DFT results

formula; symmetry; system; functional; remark; result; measured
Ca4GdGa2As6; Pbam, #55; -; PBE+U; -; ΔHf -0.97 eV/atom; -
cinnabar-type HgSe; -; -; DFT (LDA); -; B0 44 GPa; HgSe (F-43m): bulk modulus 51.66 GPa (ultrasonic elastic constants)
BiSb3Se4Te2; Pm, #6; +3% equibiaxial strain in (001); HSEsol; -; calculated band-gap energy 0.47 eV; -
BaC2; C2/c; -; WC; -; structural energy difference relative to the I4/mmm form -8.11 meV atom⁻¹; -
TaSi3C2Ge2; P3m1, #156; -; DFT-PBEsol; without LO-TO splitting; ω_max(Γ) 761 cm⁻¹; -
LaMg2Ge2; P-3m1; -; DFT-PBE; -; mean atomic volume 25.6 Å^3/atom; -
SrFCl; P4/nmm, #129; using the BaFCl cell parameters; DFT-PBE; -; "mean NN distance 2.850 Å; avg. NN distance at the Sr site (4 neighbors) 2.607 Å"; -
SnSi5C6; P3m1; +0.75% biaxial strain in the (10-10) plane; DFT-PBEsol; -; "elastic strain energy 1.872 meV atom⁻¹; ⟨σ∥⟩ (tension positive) 3.602 GPa"; -
CoAg2Al; P3m1, #156; at 10 GPa; DFT-PBEsol; -; "density of states within about 0.2 eV of the Fermi energy 0.603 states/eV per atom; average Fermi velocity 4.169 10⁵ m/s; spin polarization near EF -27.38 %; largest on-site spin moment 0.881 μB"; -
SnGeTi2O8; Pmmm; +1.6% uniaxial strain along [001]; DFT-PBEsol; -; mean atomic volume 10.7 Å^3/atom; -
TiMoNi4; F-43m, #216; -; DFT-PBEsol; doubtful; density of states within about 0.2 eV of the Fermi energy 1.512 states/eV per atom; -
MoSe2; -; sheet, +2% biaxial strain in its plane; GFN1-xTB (tight binding); -; lowest q = 0 optical phonon frequency ν_opt (minus sign if imaginary) 135.9 cm⁻¹; -
Hf2TiNbN4; Pmn21, #31; -; PET-OMAD-S (machine-learned potential); -; "Voigt–Reuss–Hill shear modulus 141.8 GPa; Young's modulus E in the Hill approximation 359.6 GPa; Voigt-Reuss-Hill Poisson ratio ν_VRH 0.267; longitudinal wave velocity of the polycrystalline aggregate 6.431 km/s; polycrystalline shear wave velocity 3.624 km/s; elastic-constant Debye temperature TD 545.7 K"; -
SrHfSb2Te2; P4mm, #99; -0.75% equibiaxial strain in (100); PET-OMAD-S+D3(BJ) (machine-learned potential); -; mean atomic volume 26.0 Å^3/atom; -
CoNi2B3; Amm2, #38; -; BLYP; -; mean atomic volume 8.4 Å^3/atom; -
CuAlAsBr; I212121; -; DFT-PBE; -; mean atomic volume 25.8 Å^3/atom; -
CoNiGe4; R-3m, #166; -; DFT (LDA); -; lowest q = 0 optical phonon frequency ν_opt (minus sign if imaginary) 75.19 cm⁻¹; -
Ge; -; -; GFN1-xTB (tight binding); -; energy with respect to the hexagonal diamond structure -6.05 meV atom⁻¹; -
ScGe2SbTe5; P3m1, #156; +3% biaxial strain parallel to (0001), zero out-of-plane strain; HSEsol; -; calculated band-gap energy 0.68 eV; -
BiCo6InN2; P4/mmm, #123; -; DFT-r2SCAN; doubtful: it includes the strain energy of another functional's geometry; ΔHf 0.15 eV/atom; -
cubic SrTiO3; -; +0.8% equibiaxial strain in (110); PET-OMAD-S (machine-learned potential); -; mean atomic volume 11.9 Å^3/atom; unstrained SrTiO3 (Pm-3m): volume 11.91 Å³/atom (diffraction)
GaAlSb2; R3m, #160; -; PBE+D3(BJ); without LO-TO splitting; ω_max(Γ) 320 cm⁻¹; -
SnPtS4; -; ultrathin sheet, uniaxial strain εxx = +1%, x ∥ shortest lattice vector; BLYP; -; average electron effective mass 0.59 m_e; -
fluorite MgF2; -; -; revPBE+D3(BJ); -; structural energy difference relative to the Pa-3 form 69.12 meV atom⁻¹; -
CoPd5Br2; -; ultrathin sheet; DFT-PBEsol; -; work function 4.98 eV; -
La2GeMoN4; P-6m2, #187; -; DFT-PBEsol; doubtful; ΔHf -0.50 eV/atom; -
Ba2ZrSnO6; Fm-3m; on the lattice of Ba2TiSnO6; PBE0; -; calculated Eg (direct) 7.079 eV; unstrained BaZr0.5Sn0.5O3 (alloy, Pm-3m): band gap 4.2 eV (UV-vis diffuse reflectance at room temperature)
Li3AlGa2S6; -; ultrathin sheet; DFT-PBEsol; -; ΔHf -0.92 eV/atom; -
PdGe; P63/mmc; -; DFT (LDA); -; mean atomic volume 16.2 Å^3/atom; PdGe (Pnma): volume 15.75 Å³/atom (diffraction)
Ge3Si; P-4m2, #115; -; DFT-r2SCAN; -; calculated Eg (direct) 0.888 eV; -
AlIn3O6; R32; R3 order with 38% unlike pairs; SevenNet-0 (machine-learned potential); -; B0 161 GPa; -
HfTi3N4; P4/mmm; +0.5% biaxial strain in the (001) plane; GFN1-xTB (tight binding); -; "elastic strain energy 0.753 meV atom⁻¹; ⟨σ∥⟩ (tension positive) 2.228 GPa"; -